As1 Lu3 S2 (space group P-3m1)
functional: HSE06
theoretical band gap: 0.0 eV

Ba2 Nb2 O7 (space group C2/m)
functional: SevenNet-l3i5 (machine-learned potential)
bulk modulus: 51 GPa

Mg1 Se1 (space group P4_2/mnm), +1.6% biaxial strain in the (100) plane
functional: r²SCAN
remark: without LO-TO splitting
highest zone-center phonon frequency: 311 cm⁻¹

C6 Si5 Sn1 (space group P1)
functional: PBEsol
volume: 12 Å³ per atom

Cu1 Hf1 Sc1 (space group P4/nmm), on the lattice of HfTiCu
functional: HSE06
net magnetic moment: 0.2 μB per atom

Au1 B1 S2 (space group I-42d)
functional: r²SCAN
hole mass (harmonic mean over directions): 0.660 m_e

Ga1 In1 N2 (space group Pmn2_1), on the lattice of ScInN2
functional: TPSSh
theoretical smallest direct gap: 0.449 eV
expt.: In0.5Ga0.5N (alloy, wurtzite, P63mc): band gap 1.75 eV (film, 295 K, optical absorption)

Al1 Cd2 Li1 Se4 (space group I-4), at 2 GPa
functional: r²SCAN
lattice constant a: 5.819 Å
lattice constant c: 11.67 Å
density: 4.831 g/cm³
mean distance to the nearest neighbour: 2.453 Å
shortest distance from Se to its first shell of neighbours: 2.379 Å
longest distance from Se to its first shell of neighbours: 2.639 Å

Hf3 S8 Sr2 (space group C2/m)
functional: PBEsol
shear modulus (Hill average): 20.07 GPa
Young's modulus (Hill average): 53.70 GPa
Poisson's ratio (Hill average): 0.338
longitudinal speed of sound in a polycrystal: 4.057 km/s
transverse speed of sound in a polycrystal: 2.006 km/s

BaPdF6 (space group Fm-3m)
functional: HSE12s
bulk modulus: 44 GPa

ZnCd2HgS3Se (space group Pm)
functional: r²SCAN+D4
mean electron effective mass: 0.11 electron masses

Cu3 Sc3 Se8 Si1 (space group P-4)
functional: r²SCAN+SOC
formation energy: -1.0 eV per atom